Within DFT-PBEsol, LaRuIn intermetallic in P-62m is found to have an average volume per atom of 22.2 Å3/atom.

MgCu2SiS2Se2 in Fmm2 was studied in DFT-PBEsol, where its electron effective mass equals 0.18 mₑ.

Within DFT-HSE06, the hexagonal Ti<sub>3</sub>Sn(10-11) surface (6.9 Å film) is found to have an electronic DOS in a window of about ±0.2 eV centered on the Fermi energy of 0.680 states/eV per atom.

YSeF in P6<sub>3</sub>/mmc was studied in DFT-r2SCAN, where its average volume per atom equals 18.3 Å3/atom. Experiment gives YSeF (Pnma) a volume of 21.28 Å³/atom (diffraction).

Pt<sub>2</sub>CuAl intermetallic in Pmmm was studied in DFT-HSE06, where its average volume per atom equals 13.8 Å3/atom.

An ultrathin sheet of ordered In<sub>0.5</sub>Ga<sub>0.5</sub>Cl<sub>3</sub> was studied in DFT-HSE06, where its mean in-plane stiffness (2D Young's modulus) equals 24.31 N/m.

Within DFT-HSE06, neutral antisite Pd on the Si sublattice in Pd<sub>8</sub>Si<sub>2</sub>S in P-1 (33-atom cell) is found to have an electronic DOS in a window of about ±0.4 eV centered on the Fermi energy of 0.335 states/eV per atom.

A (100)-oriented surface of K<sub>2</sub>CdCl<sub>4</sub> (potassium cadmium chloride) in C2/m (11.5 Å film) was studied in optB88-vdW (remark: doubtful: it includes the strain energy of another functional's geometry), where its surface formation energy equals 0.30 J m⁻².

Mn4Fe3NiGe4 in Imm2 was studied in DFT-PBEsol, where its mean Ni–neighbor distance (11 nearest neighbors) equals 2.544 Å.

S-site Sb in ordered PbS<sub>0.25</sub>Se<sub>0.75</sub> in P-1 (1 in 4) was studied in DFT-r2SCAN (remark: doubtful), where its substitutional energy equals 2.12 eV.

Ca-site Sr in Ca<sub>2</sub>RhPt<sub>3</sub>Si<sub>4</sub> (calcium rhodium platinum silicide) in C222 (1 in 6) was studied in DFT-PBEsol, where its substitutional energy equals 0.30 eV.

LaNiSiN in P4/nmm was studied in AM05+U, where its electronic DOS in a window of about ±0.4 eV centered on the Fermi energy equals 0.435 states/eV per atom.

Within DFT-PBEsol, TiNb2Mo3 in Cmm2 is found to have an electronic DOS in a window of about ±0.2 eV centered on the Fermi energy of 0.988 states/eV per atom, a Hill-averaged shear modulus G<sub>H</sub> of 73.88 GPa, a VRH-averaged elastic modulus E of 198.1 GPa, a Poisson's ratio (Voigt–Reuss–Hill average) of 0.341, an aggregate compressional wave velocity V<sub>P</sub> of 5.843 km/s and a transverse acoustic velocity v<sub>T</sub> in polycrystalline form of 2.872 km/s.

Within DSH, LaYO<sub>3</sub> (lanthanum yttrium oxide) in R-3 is found to have a calculated energy band gap of 6.55 eV.

Within r2SCAN+rVV10, Mo-site Fe in MoO<sub>3</sub>-II (1 in 8) (remark: doubtful) is found to have a net spin magnetisation per cell of 4 μ_B.

Within r2SCAN+SOC, a (101)-oriented surface of HfSb<sub>2</sub> (hafnium antimonide) in I4/mcm (4.5 Å film) is found to have an electronic DOS in a window of about ±0.2 eV centered on the Fermi energy of 0.678 states/eV per atom.

Within DFT (LDA), a (0001)-oriented surface of Pd<sub>2</sub>Sn<sub>3</sub> intermetallic in P6<sub>3</sub>/mmc (6.5 Å film) is found to have an electronic DOS in a window of about ±0.2 eV centered on the Fermi energy of 0.505 states/eV per atom.

the Ta<sub>3</sub>AsP<sub>2</sub>(11-20) surface in P-6m2 (6.6 Å film) was studied in HISS (remark: doubtful: it includes the strain energy of another functional's geometry), where its surface formation energy equals 2.61 J m⁻².

Si-site Nb in stannite Cu<sub>2</sub>ZnSiTe<sub>4</sub> in I-42m (1 in 4) was studied in r2SCAN+D3(BJ)-ATM, where its substitutional energy equals 0.31 eV.

Within DFT-PBEsol, Cu<sub>2</sub>CdGeS<sub>2</sub>Se<sub>2</sub> in C2 is found to have a calculated HOMO-LUMO energy gap ΔE<sub>HL</sub> of 0.063 eV.

The (100) surface plane of FeIrPt₆ in I4/mmm, tetragonal (3.9 Å thick film) was studied in HISS, where its calculated energy band gap equals 0.00 eV.

Within DFT-r2SCAN, a neutral missing Ni atom in Ni<sub>2</sub>Al<sub>9</sub> intermetallic in P2<sub>1</sub>/c (44-atom cell) is found to have an electronic DOS in a window of about ±0.4 eV centered on the Fermi energy of 0.318 states/eV per atom.

A neutral Ga vacancy (next to 2 Ga and 4 Zn) in Zn3Ga5 in R-3m (32-atom cell, Ga-rich) was studied in PET-MAD-S 1.6 (machine-learned potential), where its formation enthalpy equals -0.10 eV.

NiPtF<sub>6</sub> (nickel platinum fluoride) in R-3 was studied in DFT-HSE06, where its calculated largest eigenvalue gap in the neighborhood of the Fermi level equals 4.083 eV, its calculated HOMO-LUMO energy gap ΔE<sub>HL</sub> equals 4.083 eV and its maximum local spin moment equals 1.781 μ_B.